trigonal Ge₂Au₂Te₅ (space group P-3m1), ordered, space group P-3m1, 0% unlike pairs by DFT-PBE (remark: doubtful: it includes the strain energy of another functional's geometry) → E_f -0.02 eV/atom
rhombohedral Cs₂CdS₂O₆ (space group R-3m) by HSE06@PBE → theoretical smallest direct gap 5.112 eV
ScTaO4 (space group P-4m2) by DFT-PBE → theoretical smallest direct gap 2.975 eV
InSbSe2Te (space group R3m), on the lattice of BiSbSe2Te by PET-OMAD-S+D3(BJ) (machine-learned potential) → lowest zone-center optical phonon frequency (negative if imaginary) 51.67 1/cm
Zn6S3SeTe2 (space group P3m1) by PET-OMAD-S (machine-learned potential) → elastic stiffness coefficient c44 21.61 GPa
cubic PtPd (space group Pm-3m) by SevenNet-l3i5 (machine-learned potential) → E_f 0.06 eV/atom
cubic BeTe (space group Fm-3m) by DFT-PBEsol → DOS near E_F (about ±0.2 eV) 0.312 states/eV per atom, average Fermi velocity 6.950 10⁵ m/s, ΔE relative to the WZ phase 443.7 meV/atom
LaOs3Si2 (space group P6/mmm), +1% uniaxial strain along [11-20] by DFT-PBEsol (remark: doubtful) → DOS near E_F (about ±0.2 eV) 0.892 states/eV per atom, E_strain 0.965 meV/atom
orthorhombic CoNi₄Si₁₀ (space group Immm), +1.2% equibiaxial strain in (001) by DFT-PBEsol → atomic volume 13.0 Å³/atom
monoclinic Sn₃GeO₈ (space group C2/m) by DFT-PBE → m_e* 0.19 mₑ
Ru5Co (space group P-3m1), +3% biaxial strain in the (0001) plane, other dimensions held by DFT-PBE → theoretical VBM–CBM gap 0.00 eV
monoclinic WMo₃O₁₂ (space group Pm), +2% uniaxial deformation along [100], cell otherwise fixed by rVV10 → mean nearest-neighbour distance 1.783 Å, shortest O–neighbor distance in the first coordination shell 1.689 Å, first-shell O bond distance (max.) 1.971 Å
triclinic GeSnSi₄N₈ (space group P1) by SevenNet-l3i5 (machine-learned potential) (remark: without LO-TO splitting) → top zone-centre optical mode 951 1/cm
hexagonal WSi2 (space group P6422) by PET-OMat-S (machine-learned potential) → elastic stiffness coefficient c44 121.9 GPa
zincblende GeC, +1% equibiaxial strain in (001) by DFT (LDA) → hole eff. mass (directional harmonic avg.) 0.369 mₑ, E_strain 2.720 meV/atom, avg. in-plane stress (+ = tension) 3.620 GPa
rhombohedral Ag₂Bi (space group R-3m) by PET-OMAD-S (machine-learned potential) → G_VRH 19.42 GPa, VRH-averaged elastic modulus E 53.70 GPa, elastic stiffness coefficient c11 93.97 GPa, elastic stiffness coefficient c12 60.61 GPa, elastic stiffness coefficient c13 67.41 GPa, elastic stiffness coefficient c33 114.3 GPa
SnSiC2 (space group P3m1), P3m1 order with 12% unlike pairs by RPBE → theoretical VBM–CBM gap 1.07 eV
K2SeO (space group P63mc), +0.8% uniaxial strain along [0001] by PET-OMat-S (machine-learned potential) → atomic volume 27.1 Å³/atom
defect chalcopyrite CdGa₂Se₄ by DFT-PBEsol → theoretical density 5.330 g/cm³, mean nearest-neighbour distance 2.453 Å, unit-cell parameter a 5.728 Å, unit-cell edge length c 10.78 Å, average nearest-neighbor distance at the 3-coordinate Se site 2.495 Å [measured: density 5.32 g/cm³ (defect chalcopyrite), a = 5.743, c = 10.756 Å (structure refinement)]
rhombohedral LaYGa₂O₆ (space group R32) by DFT-PBE → m_e* 0.49 mₑ
orthorhombic WMo₂Si₆ (space group C222) by DFT-PBEsol → atomic volume 13.3 Å³/atom
LaAgO2 (space group R-3m), +2% uniaxial strain along [0001] by DFT-r2SCAN (remark: without LO-TO splitting) → top zone-centre optical mode 560 1/cm
monoclinic HfZr₂N₃ (space group P2₁/m), +1.5% [100] uniaxial strain by DFT-PBE → DOS near E_F (about ±0.4 eV) 0.314 states/eV per atom, E_strain 2.898 meV/atom, uniaxial normal stress (compression negative) 5.156 GPa
zincblende GaN (space group F-43m), +1% equibiaxial strain in (001) by PET-MAD-S 1.6 (machine-learned potential) → E_strain 1.908 meV/atom, avg. in-plane stress (+ = tension) 2.596 GPa
orthorhombic KTlH₂O₂ (space group Amm2), 6 GPa by DFT-PBE → unit-cell parameter a 3.807 Å, b 4.028 Å, unit-cell edge length c 10.55 Å, theoretical density 5.698 g/cm³, mean nearest-neighbour distance 1.484 Å, average nearest-neighbor distance at the 10-coordinate Tl site 2.808 Å
orthorhombic Pb₃HfTi₂O₉ (space group Cmmm), 4 GPa by DFT (LDA) → hole eff. mass (directional harmonic avg.) 0.416 mₑ
rhombohedral Ta₂MoCo₉ (space group R3m) by MACE-MPA-0 (machine-learned potential) → lowest zone-center optical phonon frequency (negative if imaginary) 85.13 1/cm
trigonal Bi₂SbSe₃ (space group P3m1) by DFT (LDA) → compression modulus 48 GPa
orthorhombic Sn₃Ge₃N₈ (space group Imm2) by DFT-PBEsol → m_e* 0.13 mₑ
orthorhombic W₄GeSi₇ (space group Amm2), 2 GPa by DFT-r2SCAN → atomic volume 13.5 Å³/atom
CrO2 (space group P42nm) by DFT-PBE (remark: not the ground state) → DOS near E_F (about ±0.4 eV) 0.528 states/eV per atom, highest spin moment of any atom 1.557 Bohr magnetons
cubic NaPF₆ (space group Fm-3m) by DFT-PBEsol → static relative permittivity 3.3